[r2SCAN meta-GGA] Cs3Sn2PbBr9 (P-3m1, trigonal): formation energy from the elements = -1.51 eV atom⁻¹
[PW91] CoPtSi2 (Pmc2_1, orthorhombic): density of electronic states g(E) within roughly 0.2 eV on either side of the Fermi level = 0.226 states/eV per atom
[HSE06 hybrid DFT] Mg3S2Se (P-3m1), As substituting for Se, 1 in 4 (remark: doubtful): total magnetization of the cell = 0.000 μ_B, maximum site-projected spin moment = 0.000 μ_B
[r2SCAN meta-GGA] CdSb (cadmium monoantimonide) (Pbca, orthorhombic), (010)-oriented surface, 12.2 Å slab: IP = 4.57 eV
[PET-MAD-S 1.6 (machine-learned potential)] AgCuBr2 (R3m, rhombohedral): polycrystalline shear modulus in the Voigt-Reuss-Hill approximation = 3.88 GPa, polycrystalline Young's modulus (Hill) = 11.27 GPa, elastic tensor component C11 = 45.28 GPa, elastic tensor component C12 = 34.00 GPa, elastic tensor component C13 = 33.10 GPa, elastic tensor component C33 = 66.53 GPa
[r2SCAN+D3(BJ)] NbOI2 (C2), Ta substituting for Nb, 25% Ta: calculated maximum bandgap in the neighbourhood of the Fermi energy = 1.007 eV, calculated energy of the lowest unoccupied state relative to the highest occupied state = 1.007 eV; vs lab value: NbOI2 (C2): optical gap = 1.74 eV (nanostructure, 100 nm, optical absorption)
[GGA-PBEsol] α-tungsten silicide, (110)-oriented surface, 9.1 Å slab: density of electronic states g(E) within roughly 0.2 eV on either side of the Fermi level = 0.483 states/eV per atom
[PBE+D3(BJ)] ordered Ta0.5Nb0.5STe (P-6m2, hexagonal) (remark: doubtful): density of electronic states g(E) within roughly 0.4 eV on either side of the Fermi level = 0.802 states/eV per atom
[r2SCAN+rVV10] GeTe (germanium monotelluride), thin (100)-oriented layer, thickness ≈ 12 Å, Pb substituted for the outermost Ge: WF = 5.52 eV
[DFT-LDA] ordered Sc0.6In0.4N (C2/m, monoclinic), Pb substitutional on In, 1/6 substitution: calculated maximum bandgap in the neighbourhood of the Fermi energy = 0.888 eV, calculated energy of the lowest unoccupied state relative to the highest occupied state = 0.000 eV
[GGA-PBE] TiNiCu (I4mm, tetragonal), neutral Ti on the Cu site, 27-atom simulation cell: density of electronic states g(E) within roughly 0.4 eV on either side of the Fermi level = 0.764 states/eV per atom
[GGA-PBE] Ti2NbCAs2 (P3m1), Zr substituting for Ti (6-fold site), 1 in 8 (remark: doubtful: it includes the strain energy of another functional's geometry): energy of substitution = -0.08 eV
[GGA-PBEsol] MgZn5O6 (P31m, trigonal), (10-10)-oriented surface, 4.9 Å slab: E_vac − E_CBM = 4.27 eV
[r2SCAN+D3(BJ)] BiSbSeTe2 (C2/m, monoclinic), freestanding sheet, layer count 1: cleavage energy = 0.32 J m⁻²
[GGA-PBE] TaW (Cmmm, orthorhombic), (100)-oriented surface, 9.7 Å slab: specific surface energy = 3.46 J m⁻²
[r2SCAN meta-GGA] Ag2ZnO4 (I4_1/amd, tetragonal): calculated maximum bandgap in the neighbourhood of the Fermi energy = 0.672 eV, calculated energy of the lowest unoccupied state relative to the highest occupied state = 0.672 eV
[DFT-LDA] MnPBr (Pca2_1, orthorhombic), (100)-oriented surface, 8.8 Å slab (remark: not the ground state; doubtful): density of electronic states g(E) within roughly 0.2 eV on either side of the Fermi level = 0.420 states/eV per atom, spin polarization near the Fermi level = -65.23 %
[MACE-MPA-0+D3(BJ) (machine-learned potential)] Hg2ZnS2Se (P3m1, trigonal): formation energy from the elements = -0.35 eV atom⁻¹
[GGA-PBEsol] ordered Ge0.5Si0.5O2 (Cmmm, orthorhombic), (100)-oriented surface, 9.1 Å slab: E_vac − E_CBM = 5.23 eV
[PBE+D3(BJ)] ordered Sn0.5Ge0.5BiSbTe4 (Cm, monoclinic): mean nearest-neighbour (NN) distance of bismuth for a coordination number of 6 = 3.133 Å, mean nearest-neighbour (NN) distance of antimony for a coordination number of 6 = 3.103 Å
[PET-OMat-S (machine-learned potential)] SiSn (Cm): V/N = 27.8 Å³ per atom
[PET-OMat-S (machine-learned potential)] Ni4As3Se5 (R3, rhombohedral), neutral As on the Se site (site 3 of 3), 24-atom supercell, referenced to the pure elements: E_form = -0.21 eV
[GGA-PBE] Al6As2PSb3 (Cm, monoclinic): electron band mass = 0.11 m_e
[revPBE] α-caesium chloride, (110)-oriented surface, 8.6 Å slab (remark: doubtful: it includes the strain energy of another functional's geometry): specific surface energy = 0.05 J m⁻²